Calculations on WSTe (R3m) (at p = 1 GPa) with DFT (LDA) yield an orientationally averaged effective hole mass (harmonic average) of 0.765 m₀.
With DFT-PBE, we obtain for Zn$_5$Hg$_3$S$_8$ (Pm) (uniaxial strain ε = +2% along [010]) a computed minimum direct energy gap of 1.177 eV.
With SevenNet-0 (machine-learned potential), we obtain for strontium aluminum niobate (P4/mmm) an elastic stiffness c44 of 95.66 GPa, a Hill-averaged Poisson ratio of 0.253, a polycrystalline P-wave velocity of 7.534 km/s, an isotropic aggregate V$_S$ of 4.331 km/s and a Debye temperature from elastic constants of 617.2 K.
Calculations on PbZrBa$_2$O$_6$ (I4/m) with DFT-PBEsol yield a computed bandgap of 2.21 eV.
Calculations on Ga2AlSb3 (P3m1) (+2% biaxial strain in the (10-10) plane) with DFT-PBEsol yield a mean atomic volume of 29.5 Å³/atom.
Calculations on ZrHfSi$_2$O$_8$ (Amm2) with DFT-PBEsol yield an E$_f$ of -2.77 eV atom⁻¹.
With DFT (r2SCAN), we obtain for a two-dimensional crystal of ReSSe a DOS(E$_F$) of 0.574 states/eV per atom.
With PET-OMAD-S (machine-learned potential), we obtain for Sn$_2$CuAg$_5$ (Pmm2) (under biaxial strain of -3% in the (100) plane) a mean atomic volume of 17.0 Å³/atom.
With DFT (LDA), we obtain for VZr$_2$MoN$_4$ (P4mm) (in the HfZr$_2$VN$_4$ lattice) an average DOS within approximately ±0.2 eV of the Fermi level of 0.700 states/eV per atom, a near-E$_F$ spin polarization of 16.66 % and a maximum spin magnetic moment on a single atom of 1.091 Bohr magnetons.
With MACE-MPA-0 (machine-learned potential), we obtain for NbTaN$_2$ (P$\bar{6}$m2) an energy relative to the Imm2 ordering of -1.477 meV/atom.
With DFT-PBEsol, we obtain for a two-dimensional crystal of AlGaMnSe$_4$ a total magnetic moment per atom of 0.64 Bohr magnetons per atom.
With DFT (r2SCAN), we obtain for Zr2N2O (Pnma) (remark: doubtful: the gap is so narrow that the bands may be crossed or inverted) a computed bandgap of 0.13 eV.
With PET-OMat-S+D3(BJ) (machine-learned potential), we obtain for Ag$_2$K$_2$SeTe (P4mm) (uniaxial strain ε = +1.6% along [001]) a mean atomic volume of 27.3 Å³/atom.
Calculations on AgO$_4$I (I$\bar{4}$2m) (under biaxial strain of +2% in the (001) plane) with r2SCAN+rVV10 (remark: without LO-TO splitting) yield a highest-frequency Γ mode without LO–TO splitting of 810 cm^-1.
Calculations on Nb$_2$TaPO$_{10}$ (Pm) with MS2 (remark: doubtful) yield a CBM effective mass of 1.77 m₀.
Calculations on InScN$_2$ (R$\bar{3}$m) (at p = 2 GPa) with DFT-PBEsol yield a computed minimum direct energy gap of 2.635 eV.
With DFT-PBEsol, we obtain for SnPbSr$_2$O$_6$ (I4/m) an E$_f$ of -2.05 eV atom⁻¹.
With DFT (r2SCAN), we obtain for CoZn$_3$YO$_6$ (R3m) a total magnetic moment per atom of 0.00 Bohr magnetons per atom.
Calculations on Al$_2$GaB$_2$As$_5$ (Imm2) (uniaxial strain ε = -2% along [100]) with DFT (r2SCAN) yield a CBM effective mass of 0.35 m₀.
When BiB3O6 (C2) is measured, the band gap is 4.55 eV (single crystal). Calculations on alpha-bismuth triborate (C2) with GW (G0W0@PBE) yield a computed bandgap of 5.78 eV.
Calculations on orthorhombic platinum silicide (Pnma) (under biaxial strain of -1% in the (001) plane) with DFT-PBEsol yield a softest optical mode frequency at q = 0 (negative if unstable) of 22.31 cm^-1.
Calculations on Nb$_2$SrC$_2$ (P2/m) (-3% equibiaxial strain in (001), other strain components zero) with DFT (r2SCAN) yield a ⟨d$_{NN}$⟩ of 2.201 Å, a smallest first-neighbour distance of strontium of 2.889 Å and a maximum distance from Sr to its first-shell neighbors of 3.714 Å.
Calculations on Ge$_2$Si$_3$C$_3$Sn$_2$ (P3m1) with rVV10 yield an average DOS within approximately ±0.2 eV of the Fermi level of 0.152 states/eV per atom.
Calculations on HfSi$_3$C$_2$Ge$_2$ (Cm) with DFT-PBEsol yield a crystal density of 6.182 g/cc, a ⟨d$_{NN}$⟩ of 2.068 Å, a lattice constant a of 10.06 Å, a b of 3.042 Å, a unit-cell parameter c of 7.689 Å and a conventional unit cell angle β of 99.64 deg.